DFT (PBEsol) run on IrPt3Si4 in Pm finished: volume = 14.6 Å³ per atom
PET-OMat-S+D3(BJ) (machine-learned potential) run on CdCl2 in R-3m, -0.75% biaxial strain in the (0001) plane finished: volume = 25.0 Å³ per atom [measured: unstrained CdCl2 (R-3m): volume 24.94 Å³/atom (diffraction)]
PBEsol+D3 run on ordered In0.5Ga0.5S in P-6m2 finished: volume = 23.0 Å³ per atom
DFT (PBEsol) run on Sr2TiHfO6 in P4/mmm finished: volume = 12.8 Å³ per atom
MACE-MPA-0+D3(BJ) (machine-learned potential) run on orthorhombic ZnSb, -1% uniaxial strain along [100] finished: volume = 24.2 Å³ per atom [measured: unstrained ZnSb (Pbca): volume 24.41 Å³/atom (diffraction)]
DFT (PBEsol) run on rock-salt CaSe in Fm-3m finished: volume = 25.4 Å³ per atom
GFN1-xTB (tight binding) run on TaTi4C5 in R-3m, +0.75% biaxial strain in the (0001) plane finished: volume = 9.4 Å³ per atom
MACE-MPA-0 (machine-learned potential) run on PtNiSi2 in Pmn2_1 finished: volume = 13.8 Å³ per atom
DFT (PBEsol) run on Al4Zr3C6 in R-3m finished: volume = 12.0 Å³ per atom [measured: Al4Zr3C6 (R3m): volume 11.97 Å³/atom (diffraction)]
SevenNet-l3i5 (machine-learned potential) run on η-Hf3N2 in R-3m, +2% biaxial strain in the (0001) plane finished: volume = 14.3 Å³ per atom
DFT (PBEsol) run on SnGeSc2Sb2S8 in C222, +3% biaxial strain in the (001) plane finished: volume = 22.9 Å³ per atom
AM05 run on NiAs-type ScTe, +1% biaxial strain in the (0001) plane finished: volume = 24.9 Å³ per atom